First-principles data

When GeSCl in Cm is calculated with r²SCAN with spin–orbit coupling, the r2SCAN gap with the coupling is 1.83 eV.
When FrY2CuS4 in Cmcm, no. 63 is calculated with r²SCAN with spin–orbit coupling, the r2SCAN gap with the coupling is 1.22 eV.
When CuAlW2O8 in P2/c, no. 13 is calculated with r²SCAN with spin–orbit coupling, the r2SCAN gap with the coupling is 0.88 eV.
When SrIn2Se4 in Cccm, no. 66 is calculated with r²SCAN with spin–orbit coupling, the r2SCAN gap with the coupling is 2.22 eV.
We ran r²SCAN with spin–orbit coupling on K2PoTeO6 in Fm-3m, no. 225 and found that its r2SCAN gap with the coupling is 1.27 eV.
When SiP in C2/m, no. 12 is calculated with r²SCAN with spin–orbit coupling, the r2SCAN gap with the coupling is 1.21 eV. Experimentally, SiP (Cmc21) has a band gap of 1.71 eV.
When Zr2ON2 in P1, no. 1 is calculated with r²SCAN with spin–orbit coupling, the r2SCAN gap with the coupling is 2.10 eV.
We ran r²SCAN with spin–orbit coupling on Ba2ScVO6 in Fm-3m, no. 225 and found that its r2SCAN gap with the coupling is 1.66 eV.
We ran r²SCAN with spin–orbit coupling on RbKCaH4 in I4mm, no. 107 and found that its r2SCAN gap with the coupling is 3.83 eV.
We ran r²SCAN with spin–orbit coupling on KAu2SbS4 in I222, no. 23 and found that its r2SCAN gap with the coupling is 1.11 eV.
When CsKCu2I4 in I222, no. 23 is calculated with r²SCAN with spin–orbit coupling, the r2SCAN gap with the coupling is 2.68 eV.
We ran r²SCAN with spin–orbit coupling on C8H12I2N4Se2 in P-1, no. 2 and found that its r2SCAN gap with the coupling is 2.23 eV.
We ran r²SCAN with spin–orbit coupling on Ag3Co(CN)6 in P-31m, no. 162 and found that its r2SCAN gap with the coupling is 3.44 eV.
When NH4LaCl4 in I41/a, no. 88 is calculated with r²SCAN with spin–orbit coupling, the r2SCAN gap with the coupling is 4.03 eV.
When ZrSnTe4 in Cmc21, no. 36 is calculated with r²SCAN with spin–orbit coupling, the r2SCAN gap with the coupling is 0.27 eV.
When C15H10F5NO in Cc, no. 9 is calculated with r²SCAN with spin–orbit coupling, the r2SCAN gap with the coupling is 3.86 eV.
We ran r²SCAN with spin–orbit coupling on Ba3CaS4 in P4/mmm, no. 123 and found that its r2SCAN gap with the coupling is 2.41 eV.
When BaAl2GeS6 in P1, no. 1 is calculated with r²SCAN with spin–orbit coupling, the r2SCAN gap with the coupling is 3.21 eV.
When Na3SnSi3O9F in C2/m, no. 12 is calculated with r²SCAN with spin–orbit coupling, the r2SCAN gap with the coupling is 4.85 eV.
When K2ZnGeTe4 in I-42m is calculated with r²SCAN with spin–orbit coupling, the r2SCAN gap with the coupling is 0.48 eV.
We ran r²SCAN with spin–orbit coupling on Sr2HfSnO6 in P21/c, no. 14 and found that its r2SCAN gap with the coupling is 5.00 eV.
We ran r²SCAN with spin–orbit coupling on KHCl2 in I4/mcm, no. 140 and found that its r2SCAN gap with the coupling is 6.40 eV.
We ran r²SCAN with spin–orbit coupling on K3Na(SO3)2 in P-3m1, no. 164 and found that its r2SCAN gap with the coupling is 5.18 eV.
When YTa(PO4)2(SO4) in Cc, no. 9 is calculated with r²SCAN with spin–orbit coupling, the r2SCAN gap with the coupling is 3.60 eV.